Calculated properties

At the DFT (r2SCAN) level, W7Co [Cmmm] shows an enthalpy of formation of 0.11 eV/atom.

At the MACE-MPA-0 (machine-learned potential) level, CaAl2Si2-type BaMg2As2 [P-3m1] shows a bulk elastic modulus of 51 GPa.

According to DFT-PBE, Zr2InS3 [P-3m1] (at 1.5 GPa) has a mean atomic volume of 21.3 A^3/atom.

According to DFT-PBE, BaSrZrNbO6 [F-43m] has an enthalpy of formation of -3.03 eV/atom.

At the revPBE+D3(BJ) level, an ultrathin sheet of CuTe2Br (on the lattice of CuTe2Cl) shows a CBM depth below vacuum of 3.95 eV.

According to PET-OMat-S+D3(BJ) (machine-learned potential), HfSeS [P-3m1] (-3% biaxial strain in the (0001) plane) has an elastic strain energy of 19.59 meV/atom and an average in-plane stress (tensile positive) of -4.822 GPa.

At the GFN1-xTB (tight binding) level, ordered Ge0.3Si0.7 [Cm] (+2% biaxial strain in the (100) plane) shows a calculated band-gap energy of 0.27 eV. As measured, Ge0.3Si0.7 (alloy, amorphous) has an optical gap of 1.5 eV (film, hydrogenated (a-SiGe:H), Tauc plot).

At the DFT (LDA) level, MoP [P-6m2] (-2.25% biaxial strain in the (0001) plane, other dimensions held) (remark: without LO-TO splitting) shows a highest Γ-point phonon frequency of 455 1/cm. As measured, unstrained MoP (P-6m2) has a highest zone-centre phonon of 409 cm⁻¹ (single crystal, Raman at room temperature).